Calculated properties

Crystal; Symmetry; System; lab value; Theory; Remark; Mean atomic volume [Å^3/atom]
Mo₂S₃Te; P3m1, no. 156; +3% uniaxial strain parallel to [0001]; -; PET-OMAD-S+D3(BJ) (machine-learned potential); -; 18
CaTl₂Si₂; P4mm, no. 99; ε_biax = +1% in the (110) plane; -; DFT-PBEsol; -; 29
TiF; P6₃/mmc, no. 194; pressurized to 10 GPa; -; DFT (LDA); -; 10
ZrTiGeSi₃; C2, no. 5; -; -; SevenNet-0 (machine-learned potential); -; 16
NaCl; -; pressurized to 3 GPa; NaCl (Fm-3m) at ambient pressure: volume 22.43 Å³/atom (298 K, diffraction); DFT-PBE; -; 21
AgCu3Ni2Sn2; Amm2; at 4 GPa; -; DFT-PBE; -; 14
HfZr₄N₅; R3̄m, no. 166; +1.5% uniaxial strain parallel to [0001]; -; DFT-PBE; -; 12
trigonal Se; -; -; volume 26.10 Å³/atom (diffraction); DFT (LDA); -; 23
NaFeF3; Cmcm; spins alternating (010) planes; NaFeF3 (Cmcm): volume 11.95 Å³/atom (300 K, diffraction); DFT-PBE; -; 12
IrWS; Pmn2₁, no. 31; -; -; PET-MAD-S 1.6 (machine-learned potential); doubtful: it relaxed to a cell whose proportions differ from the given one's by over 8%; 17
L10 PtPd; -; ε_biax = -1.5% in the (001) plane; -; DFT-PBEsol; -; 15
TiSiC₂; P3m1, no. 156; P3m1 ordered phase, 25% dissimilar pairs; -; DFT-PBEsol; -; 12
Sn3ZnO4; Pmm2; Pmm2 order with 35% unlike pairs; -; SevenNet-0+D3(BJ) (machine-learned potential); doubtful: it relaxed to a cell whose proportions differ from the given one's by over 8%; 16
Ca₂Cl₃Br; P6̄m2, no. 187; -; -; DFT-PBEsol; -; 34
CoNiAl₂; P2₁, no. 4; -2% uniaxial strain parallel to [100]; -; DFT-r2SCAN; -; 12
NiSi₂; I4/mcm, no. 140; -; NiSi2 (Fm-3m): volume 13.17 Å³/atom (diffraction); DFT (LDA); -; 12
GeSiCSn; P3m1, no. 156; -; -; rev-vdW-DF2; -; 19
Mg₃CdZn₂O₆; Cm, no. 8; ε_biax = -2% in the (001) plane; -; DFT-PBE; -; 13
Cd₃ZnSe₄; P3m1, no. 156; +3% uniaxial strain parallel to [112̄0]; -; DFT-PBEsol; -; 27
MnZn₃; P4/mmm, no. 123; -; MnZn3 (Pm-3m): volume 14.38 Å³/atom (diffraction); DFT-PBE; -; 14
NbN; Fm-3m; -; volume 10.50 Å³/atom (diffraction); DFT-PBE; -; 11
Sn₂MnO₄; Fmmm, no. 69; -; -; CHGNet 0.3.0 (machine-learned potential); doubtful: it relaxed to a cell whose proportions differ from the given one's by over 8%; 13
SrRuNO₂; P4/mmm, no. 123; -; -; DFT-PBE; -; 12
Cs2NaI3; P-3m1; -; -; DFT-PBEsol; -; 47